DFT results

According to DFT-PBE, Si3Ge in P-4m2 has a Θ_D (elastic) of 523.1 K. According to vdW-DF-C09, Zn3SeTe2 in I-4m2 (I-4m2 ordering) has an atomic volume of 26 Å³/atom. According to MACE-MPA-0 (machine-learned potential), CoCuIn3 in P3m1 has a lowest zone-center optical phonon frequency (negative if imaginary) of 84.70 cm^-1. At the RPBE level, TiHf2VSi4 in Pmmm (remark: doubtful: it includes the strain energy of another functional's geometry) shows an E_f of -0.3 eV per atom. According to vdW-DF, SrAs2O6 in P-31m has a single-crystal elastic constant C33 of 129.2 GPa, a single-crystal elastic constant C44 of 42.21 GPa, a ν_VRH of 0.275, a polycrystalline longitudinal sound velocity of 6.143 km/s, a polycrystalline transverse sound velocity of 3.424 km/s and a Θ_D (elastic) of 474.8 K. According to DFT-PBEsol, B2 CoFe in Pm-3m has an atomic volume of 11 Å³/atom. Experiment gives it a volume of 11.66 Å³/atom (diffraction). At the DFT-r2SCAN level, BiFeO3 in R3c (non-spin-polarized) (remark: doubtful: it includes the strain energy of another functional's geometry) shows a total energy with respect to the ferromagnetically initialised solution of 949.4 meV per Fe atom. At the DFT-PBEsol level, Ta2O5 in Pbam shows an atomic volume of 17 Å³/atom. When Ta2O5 (Pmmm) is measured, the volume is 12.73 Å³/atom (diffraction). At the DFT (LDA) level, K3NbO8 in I-42m shows an average electron effective mass of 2.18 m_0. According to r2SCAN+rVV10, CdSnHg2Te4 in Pmmm has a density of states N(E) averaged over approximately E_F ± 0.2 eV of 0.310 states/eV per atom. According to HSE06@PBE, MgZnSe2 in Cm (under biaxial strain of +1.6% in the (100) plane) has a calculated direct gap E_g,dir of 2.777 eV. At the DFT-PBEsol level, Pb2BiNbO6 in Pmm2 shows an E_f of -1.7 eV per atom. At the MACE-MPA-0 (machine-learned potential) level, Y2HfGeO7 in Cm shows an atomic volume of 13 Å³/atom. According to Stillinger-Weber (force field), HgZn3Te4 in Amm2 (under uniaxial strain of -2% in the [010] direction) has an energy relative to the unstrained structure of 2.071 meV per atom and a uniaxial normal stress (compression negative) of -1.116 GPa. According to PBE+D3(BJ), TaMoS2Se2 in P3m1 (under biaxial strain of -3% in the (0001) plane) has a density of states N(E) averaged over approximately E_F ± 0.2 eV of 0.441 states/eV per atom, an energy relative to the unstrained structure of 28.28 meV per atom and a ⟨σ_∥⟩ (tension positive) of -7.953 GPa. At the SevenNet-0 (machine-learned potential) level, TaNbO5 in Cmcm (under 2 GPa pressure) shows an atomic volume of 19 Å³/atom. At the MACE-MPA-0 (machine-learned potential) level, TaWAl in P-6m2 (remark: doubtful: the cell is unstable against strain in DFT) shows a single-crystal elastic constant C11 of 283.6 GPa, a single-crystal elastic constant C12 of 149.8 GPa, a single-crystal elastic constant C13 of 99.83 GPa, a single-crystal elastic constant C33 of 346.7 GPa and a single-crystal elastic constant C44 of -21.24 GPa. According to DFT-PBEsol, YInSc2O6 in R32 (at 4 GPa) has a relative change in volume ΔV/V_0 of -2.449 %. According to DFT-PBEsol, Ga3InN4 in P3m1 has an atomic volume of 12 Å³/atom. At the PBE+D3(BJ) level, Sb4S3Se3 in Pm shows an average electron effective mass of 0.46 m_0. At the PBE+U level, Na4NiO3 in Cc shows a largest local magnetic moment (spin contribution) of 1.630 μB. At the revPBE level, Cu in Fm-3m shows a density of states N(E) averaged over approximately E_F ± 0.2 eV of 0.310 states/eV per atom, a mean Fermi speed of 10.81 10⁵ m/s, a Voigt–Reuss–Hill shear modulus of 46.39 GPa, a Hill-averaged Young's modulus of 123.9 GPa, a single-crystal elastic constant C11 of 157.7 GPa and a single-crystal elastic constant C12 of 109.7 GPa. Experiment gives it a shear modulus of 46 GPa (298 K, annealed), a Young's modulus of 117 GPa (fcc), a C11 of 168 GPa (fcc, single crystal, 298 K) and a C12 of 121.4 GPa (single crystal, 300 K). At the DFT-PBEsol level, Fe3CoS2Se2 in Pm shows a density of states N(E) averaged over approximately E_F ± 0.2 eV of 0.769 states/eV per atom. According to DFT-PBE, SrAl2Si2 in P-3m1 (+2% axial strain along [0001] at fixed cross-section) has a calculated band gap of 0.0 eV. At the DFT-PBEsol level, Si4C3Ge in P63mc (under uniaxial strain of -1.5% in the [0001] direction) shows an energy relative to the unstrained structure of 3.696 meV per atom and a uniaxial normal stress (compression negative) of -6.214 GPa. At the DFT-PBE level, Nb3MoSi4 in Pm shows an E_f of -0.5 eV per atom. At the r2SCAN+rVV10 level, PbSiGe2 in R3m shows a density of states N(E) averaged over approximately E_F ± 0.2 eV of 0.129 states/eV per atom. At the DFT (LDA) level, InGa3Te2Se2 in P3m1 (+2% uniaxial strain along [0001]) (remark: doubtful: the gap is so narrow that the bands may be crossed or inverted) shows a calculated band gap of 0.1 eV. According to DFT (LDA), ScInGa2O6 in P-3m1 has a hole eff. mass (directional harmonic avg.) of 2.225 m_0, a Voigt–Reuss–Hill shear modulus of 84.25 GPa, a Hill-averaged Young's modulus of 222.3 GPa, a single-crystal elastic constant C11 of 309.6 GPa and a single-crystal elastic constant C12 of 166.2 GPa. At the DFT-r2SCAN level, FePtNi in P3m1 shows a total magnetic moment per atom of 1.3 μB/atom. According to DFT-r2SCAN, HfTiN2 in Pmmn (with the lattice vectors of HfZrN2) has a density of states N(E) averaged over approximately E_F ± 0.2 eV of 0.341 states/eV per atom. According to GFN1-xTB (tight binding), Ge2Si3 in C2/m has an atomic volume of 23 Å³/atom.